formula  symmetry  system  theory  smallest direct quasiparticle gap from G0W0 on top of HSE06 [eV]  minimum direct gap minus fundamental gap (G0W0 on HSE06) [eV]  experiment
alpha-magnesium hydride  -  -  G0W0@HSE06  7.49  0.92  -
K4Ca2As2Te  #139  start: HSE06  G0W0@HSE06  2.96  0.20  -
MgSe  P42/mnm  -  G0W0@HSE06  4.78  0.00  MgSe (zinc blende, F-43m): band gap 4.05 eV (300 K)
Cs2PbCl2F4  #139  -  G0W0@HSE06  5.99  0.13  -
TaOCl2  P6/mmm  start: HSE06  G0W0@HSE06  2.55  0.07  -
LiTiPtGa  #216  start: HSE06  G0W0@HSE06  1.90  0.43  -
Rb3SbS2F4  #156  start: HSE06  G0W0@HSE06  4.87  0.14  -
KGaH2  #63  -  G0W0@HSE06  2.48  0.00  -
La(SeO4)Br  #7  start: HSE06  G0W0@HSE06  5.82  0.00  -
Rb2Ni3Se4  Fmmm  start: HSE06  G0W0@HSE06  2.23  0.22  -
K3ZnPH2  R3m  start: HSE06  G0W0@HSE06  2.83  0.02  -
La3NF6  #44  -  G0W0@HSE06  5.25  0.02  -
Rb7Br9  #10  start: HSE06  G0W0@HSE06  5.33  0.02  -
perovskite sodium antimonate  #62  -  G0W0@HSE06  4.25  0.00  NaSbO3 (ilmenite, R-3): band gap 3.6 eV
orthorhombic calcium hydride  -  -  G0W0@HSE06  6.32  0.93  -
lithium peroxide (Li2O2)  #189  -  G0W0@HSE06  7.66  1.01  Li2O2 (P63/mmc): optical gap 3.0 eV (powder, 295 K, UV/Vis diffuse reflectance)
Sc2CF2  #166  start: HSE06  G0W0@HSE06  2.84  0.48  -
K2PdI3Cl  #38  -  G0W0@HSE06  3.03  0.05  -
MgZnTeSe  R3m  -  G0W0@HSE06  3.21  0.00  -
Tl2SnS3  #12  start: HSE06  G0W0@HSE06  2.16  0.00  band gap 1.44 eV (monoclinic)
K2PdClF3  Amm2  -  G0W0@HSE06  5.54  0.11  -
NaCaAs  #189  start: HSE06  G0W0@HSE06  2.09  0.00  -
NaBaBi  P-62m  start: HSE06  G0W0@HSE06  1.30  0.00  -
ordered Ba2SbI0.5Br0.5  #166  start: HSE06  G0W0@HSE06  2.18  0.11  -
LiCaH3  R-3c  -  G0W0@HSE06  4.75  0.03  -
K3HgCl3  #221  -  G0W0@HSE06  6.12  0.16  -
CaAl3GeS5  #164  start: HSE06  G0W0@HSE06  1.71  0.00  -
cubic dicalcium stannide  -  start: HSE06  G0W0@HSE06  1.60  0.23  Ca2Sn (Pnma): band gap 0.9 eV (298 K, from conductivity slope or optical absorption edge, not stated which)
BaCaAsF  #129  start: HSE06  G0W0@HSE06  3.20  0.23  -
CsSrH3  #221  start: HSE06  G0W0@HSE06  5.67  0.00  -
Ag2PdBr6  #162  start: HSE06  G0W0@HSE06  1.11  0.37  -
LuInN2  #166  start: HSE06  G0W0@HSE06  2.95  0.29  -